At the r²SCAN level, monoclinic Na2InFeO4 (P2/m, No. 10) (remark: doubtful) shows an electron band mass of 3.44 m_e. At the rev-vdW-DF2 level, monoclinic ReMo2PtSe8 (P2/m, No. 10) shows an electronic density of states near the Fermi level (within about 0.4 eV) of 0.686 states/eV per atom. At the r²SCAN level, LiP3O8 (C2/m) (on the lattice of LiAs3O8) shows a mean nearest-neighbour (NN) spacing of 1.599 Å and an average P-site bond length (first coordination sphere) of 1.651 Å. At the HSE level, tetragonal Mg5FeNi2O8 (P4/mmm, No. 123) (remark: not the ground state) shows a total magnetic moment per atom of 0.50 μB/atom. According to LAK, orthorhombic Ni3GeSi2 (Pmm2, No. 25) (shear strain of +6.75% between the [001] and [100] directions) has a computed band gap of 0.00 eV. According to LDA, VSnS2Se2 (C2/m) has an electronic density of states near the Fermi level (within about 0.2 eV) of 0.547 states/eV per atom, a spin polarization around the Fermi energy of 56.71 % and a max. atomic spin moment m_s of 0.912 μB. According to MACE-MPA-0 (machine-learned potential), tetragonal V2MoAl (P42/mmc, No. 131) (remark: without LO-TO splitting) has a highest Γ-point phonon frequency of 355 cm^-1. According to PET-OMat-S (machine-learned potential), hexagonal Zr5BSn3 (P63/mcm, No. 193) (-1% axial strain in the [1-100] direction) has an energy relative to the unstrained structure of 1.266 meV/atom and a longitudinal stress in uniaxial tension (+) or compression (−) of -1.990 GPa. According to LDA, tetragonal ordered PbSn0.5Si0.5As2 (I-4, No. 82) has a computed band gap of 0.15 eV. At the GLLB-SC level, AlGaS2Se (Cmc21) (+0.8% biaxial strain in the (010) plane) shows a hole eff. mass (directional harmonic avg.) of 1.023 m_e. At the GGA-PBEsol level, tetragonal WCr2PtN (P4/mmm, No. 123) shows an electronic density of states near the Fermi level (within about 0.4 eV) of 0.935 states/eV per atom, a VRH shear modulus G of 154.0 GPa, a VRH-averaged elastic modulus E of 388.7 GPa, a max. atomic spin moment m_s of 0.988 μB, a Poisson's ratio (Hill) of 0.262 and an isotropic aggregate V_P of 5.872 km s⁻¹. According to GGA-PBEsol, a sheet of PbFCl has an electron band mass of 0.54 m_e. According to HISS, tetragonal MnFe5Ga4 (P4/mmm, No. 123) (remark: doubtful: it relaxed to a cell whose proportions differ from the given one's by over 8%) has a cell volume per atom of 14.3 Å^3/atom. According to r2SCAN+D3(BJ)-ATM+SOC, Xe (Fm-3m) has a cell volume per atom of 61.6 Å^3/atom. According to PET-OMat-S (machine-learned potential), trigonal In5AlP5Sb (P3m1, No. 156) has a minimum optical phonon frequency ω_min at the Γ point (imaginary modes negative) of 27.61 cm^-1. According to HSE12s, LaCu3O4 (Pm-3n) has a cell volume per atom of 11.8 Å^3/atom. According to r²SCAN, Y2SiCrO8 (I-4) (at 6 GPa) has a cell volume per atom of 11.0 Å^3/atom. According to PBEsol+D3, In5N2As2Sb (R3m) has a computed band gap of 0.00 eV. According to HSE, tetragonal CoAl2 (I4/mmm, No. 139) (remark: doubtful: differences from other cells or methods may come from unequal k-meshes, smearings or other settings) has an elastic constant C11 of 137.6 GPa, an elastic constant C12 of 225.1 GPa, an elastic constant C13 of 121.1 GPa, an elastic constant C33 of 222.1 GPa and an elastic constant C44 of 156.8 GPa. At the HSE level, MgZn2Cl6 (C2/m) shows an electron band mass of 0.42 m_e. At the r²SCAN level, Ta2Mo5 (R-3m) shows a computed band gap of 0.00 eV. At the HSE level, rock-salt CaO (Fm-3m) (-3.6% biaxial strain in the (110) plane, other dimensions held) (remark: doubtful) shows an energy relative to the unstrained structure of 34.54 meV/atom. According to HSEsol, monoclinic Ni3Sn4 (C2/m, No. 12) (-3.6% axial strain in the [100] direction) (remark: doubtful: the average over energy may be far from the value at the Fermi level itself, and can even change the other way) has an electronic density of states near the Fermi level (within about 0.2 eV) of 0.315 states/eV per atom. At the PET-OMat-S (machine-learned potential) level, Ag4CuAuBi2Te8 (I-4m2) shows a minimum optical phonon frequency ω_min at the Γ point (imaginary modes negative) of 24.89 cm^-1. According to PET-MAD-S 1.6 (machine-learned potential), trigonal RaPb2P2 (P-3m1, No. 164) (remark: without LO-TO splitting) has a highest Γ-point phonon frequency of 230 cm^-1. According to WC, orthorhombic AgRhGeS4 (Imma, No. 74) (remark: doubtful) has an electron band mass of 0.32 m_e. At the HSE level, rhombohedral Pb6HgSTe6 (R3m, No. 160) shows a computed band gap of 0.66 eV. At the GGA-PBEsol level, triclinic Cu2ZnSiSSe3 (P1, No. 1) shows a computed band gap of 0.84 eV. At the LDA level, MgTa2O6 (P42/mnm) (-4.5% biaxial strain in the (001) plane, other dimensions held) shows a computed lowest direct band-gap energy E_dir of 3.120 eV. When MgTa2O6 (P42/mnm) is measured, the optical gap is 4.28 eV (at an unstated temperature, from the absorption edge in transmission, on a single crystal). At the r²SCAN level, orthorhombic NbO2 (Pbca, No. 61) shows a cell volume per atom of 10.8 Å^3/atom. In experiments on NbO2 (I41/a), the volume is 11.68 Å³/atom (diffraction). According to AM05, rhombohedral Hf3Si3N8 (R3, No. 146) (ε_biax = +4.5% in the (0001) plane) (remark: doubtful) has a hole eff. mass (directional harmonic avg.) of 2.105 m_e. According to GGA-PBEsol, trigonal ordered ZnS0.5Se0.25Te0.25 (P3m1, No. 156) (+2% axial strain in the [0001] direction) has a cell volume per atom of 22.2 Å^3/atom.